Calculated properties

BeO in P42/mnm, +1% biaxial strain in the (100) plane by mBEEF → calculated minimum direct energy gap 8.326 eV; vs experiment: unstrained BeO (wurtzite, P63mc): band gap = 10.6 eV
Sc2Te3 in Fddd by vdW-DF3-opt2 → E_f -1.3 eV atom⁻¹
Pb3H4Br2 in P-3m1 by LDA → arithmetic mean of the Voigt and Reuss shear moduli 13.26 GPa, E_VRH 34.91 GPa, single-crystal elastic constant C11 50.53 GPa, single-crystal elastic constant C12 21.45 GPa, single-crystal elastic constant C13 22.11 GPa, single-crystal elastic constant C33 52.26 GPa
Pt8Ni in I4/mmm by EAM (force field) (remark: without LO-TO splitting) → highest optical phonon frequency at Γ 187 cm^-1
C20H14N4 in P-1, 3 GPa by vdW-DF2 → harmonic mean of the directional hole effective masses 1.668 m0
C10H34N4Na2O22P4 in P-1 by GGA-PBEsol (remark: doubtful) → electron band mass 5.21 m0
cadmium metasilicate in R-3 by LDA (remark: doubtful: it includes the strain energy of another functional's geometry) → E_f -2.5 eV atom⁻¹; vs experiment: CdSiO3 (monoclinic, P21/c): formation enthalpy = -1189 kJ/mol (298 K)
Sn4PbS5 in R-3m, -1.2% [0001] uniaxial strain by GGA-PBEsol → E_strain 0.594 meV atom⁻¹, uniaxial stress (tension positive) -0.625 GPa
Mg2RhAl3 in R-3m by PET-MAD-S 1.6 (machine-learned potential) (remark: without LO-TO splitting) → highest optical phonon frequency at Γ 455 cm^-1
PbTlSbBr6 in P312 by rSCAN → E_f -1.0 eV atom⁻¹
W3TiHf2C2 in P3m1, biaxially strained by +1.5% in the (0001) plane by SCAN → calculated band gap 0.0 eV
SnMg2SiN4 in I-4 by r²SCAN → ε_s 9
zirconium molybdate in C2/m by LDA → electron band mass 0.97 m0
Tl3Na2RbI6 in C2/m by vdW-DF-C09 → electron band mass 0.38 m0
GaFeMo2N in P4/mmm, at the lattice parameters of Cr2FeGaN by PET-OMat-S (machine-learned potential) → arithmetic mean of the Voigt and Reuss shear moduli 172.5 GPa, E_VRH 455.2 GPa, single-crystal elastic constant C11 937.6 GPa, single-crystal elastic constant C12 270.0 GPa, single-crystal elastic constant C13 248.4 GPa, single-crystal elastic constant C33 524.4 GPa
Ba2FeCu3Ga10 in Cm by r2SCAN+rVV10+SOC → mean density of states in a window of roughly ±0.4 eV centred on E_F 0.362 states/eV per atom
In2Ir2Ca in P21/m by LDA → mean density of states in a window of roughly ±0.2 eV centred on E_F 0.473 states/eV per atom
Mo15W in Pm-3m by PET-OMAD-S (machine-learned potential) → softest optical mode frequency at q = 0 (negative if unstable) 130.9 cm^-1
ThCr2Ge2 in I4/mmm, at 7.5 GPa by GGA-PBEsol → change in cell volume -5.298 %
TaAg2PO6 in C2/m by r²SCAN (remark: doubtful) → harmonic mean of the directional hole effective masses 8.753 m0
Li4NCl in R-3m, biaxially strained by +1.5% in the (10-10) plane by GGA-PBEsol → volume 13 Å³/atom
MoZrSi in Pnma, biaxially strained by +1% in the (100) plane by r²SCAN → mean density of states in a window of roughly ±0.4 eV centred on E_F 0.441 states/eV per atom, E_strain 3.197 meV atom⁻¹, avg. in-plane stress (+ = tension) 3.085 GPa
Bi2ZnNb6 in P-62m by mBEEF → E_f 0.1 eV atom⁻¹
BiInSnTe4, 2D sheet, +1% uniaxial strain along the shortest lattice vector by GGA-PBEsol (remark: doubtful) → E_vac − E_CBM 4.9 eV